Na4TeI2 (space group R-3m) by r2SCAN+rVV10 → magnetic moment per atom 0.00 μ_B/atom
orthorhombic GaAlO3 (space group Pna21) by r2SCAN meta-GGA (remark: without LO-TO splitting) → top zone-centre optical mode 855 cm⁻¹
cubic Cs2SiF6 (space group Fm-3m) by HSE06 hybrid DFT → computed minimum direct band gap 9.33 eV
Nb-doped WS2 (10^18.7 cm⁻³) grown at 900 °C with an anion share of 0.65 by VASP (PBEsol) → log₁₀ of the valence-band hole concentration in cm⁻³ 18.12, thermodynamic supersaturation -1.03 eV
orthorhombic Cs2NiCuAs2(011) slab (space group Pmc21) by r2SCAN meta-GGA → surface energy γ 0.26 J m-2
rhombohedral CoAl3O6 (space group R-3) by r2SCAN meta-GGA → magnetic moment per atom 0.00 μ_B/atom
orthorhombic AcGaSi(101) slab (space group Cmcm) by r2SCAN meta-GGA → electron work function 3.58 eV
BaPd2Si (space group Pmmn) by DFT (PBEsol) → average volume per atom 22.2 Å^3/atom
1.55 µm of InP, doped to 1e15 cm⁻³ by PBE phonon scattering with HSE06-matched bands in an energy-diffusion equation → e⁻ drift velocity at breakdown 0.588 10⁷ cm/s
−1% strained Pt3Rh/Pd(111) surface by our DFT code (PBE) → normalized first moment of the d-projected DOS -2.23 eV, lowest energy of exchange with the subsurface layer -0.19 eV, vertical distance of OH above the scaling line 0.14 eV, η(ORR) 1.03 V, HER overpotential η_HER 0.39 V
vacancy-ordered double perovskite Rb2TeBr6 (space group Fm-3m) by HSE06 hybrid DFT → computed E_gap 2.42 eV; vs observed: optical gap = 2.07 eV (powder, UV-visible absorption edge)
NaTaN2 (space group R-3m) by r2SCAN meta-GGA → B_0 147 GPa
orthorhombic KLuSnO4 (space group Pnma) by r2SCAN meta-GGA → magnetic moment per atom 0.00 μ_B/atom
WSe2, doped with 10^20.6 cm⁻³ Nb, grown at 1100 °C with anion share 0 by our DFT code (r2SCAN) → log₁₀ of the valence-band hole concentration in cm⁻³ 20.60, acceptor ionisation energy 0.0823 eV, thermodynamic supersaturation -0.265 eV
cubic CaPaRu2 (space group Fm-3m) by r2SCAN meta-GGA → average volume per atom 19.2 Å^3/atom
LaGeI (space group P-3m1) by r2SCAN+rVV10 → exfoliation energy normalised by in-plane area 13.5 meV/Å², exfoliation energy E_exf (dispersion term omitted) 2.1 meV/Å²